Co₂Fe₄SiAs in R3̄m, no. 166 by r2SCAN meta-GGA => ΔE_f -0.2 eV per atom
Pt₂LaAs₂ in P4/nmm, no. 129 by r2SCAN meta-GGA => crystal density 11.38 g/cc, energy above the lowest-energy combination of other phases 64 meV/atom, crystal binding energy relative to isolated atoms 5.23 eV per atom, DOS at the Fermi level 0.26 per eV per atom
ScLaSe₃ in Pnma, no. 62, gap: HSE06, wavelength: 589, thickness: 500 by r²SCAN with independent particles and HSE06's gap => spread in the absorption edge across light polarizations 0.14 eV, linear absorption coefficient at a wavelength of 589 nm 0.00 per μm, maximum theoretical power conversion efficiency (PCE) of a solar absorber layer 500 nm thick 13.6 %, high-frequency dielectric constant ε_∞ in the independent-particle approximation 7.63
ordered CsHg₀.₅Zn₀.₅F₃ in Fm3̄m, no. 225 by HSEsol => calculated direct gap E_g^dir 3.73 eV, bandgap calculated with spin–orbit coupling (SOC) 3.67 eV, crystal density 6.54 g/cc, energy above the lowest-energy combination of other phases 0 meV/atom
Ti₂GaNaO₆ in Amm2, no. 38, spin polarisation off by r2SCAN meta-GGA => crystal density 3.81 g/cc, crystal binding energy relative to isolated atoms 5.82 eV per atom
pyrite FeS₂ by r2SCAN meta-GGA => volume 13 Å^3/atom; vs observed: volume 13.25 Å³/atom (diffraction)
RbF·2H₂O in I4/mcm, no. 140 by r²SCAN+rVV10 => volume 10 Å^3/atom
CrRbI₂F₂ in P4/mmm, no. 123 by r²SCAN+rVV10 => calculated direct gap E_g^dir 0.93 eV
AuLuGe in Pnma, no. 62 by r2SCAN meta-GGA => magnetization M 0.0 μB/atom
VNbO₂ in R3̄m, no. 166 by DFT (PBE) => ΔE_f -2.0 eV per atom
Ba2ZnGe3 in P6/mmm by r2SCAN meta-GGA => crystal density 5.63 g/cc, DOS at the Fermi level 0.36 per eV per atom
BiAsO4 in C2/c by HSE06 hybrid DFT => calculated direct gap E_g^dir 3.96 eV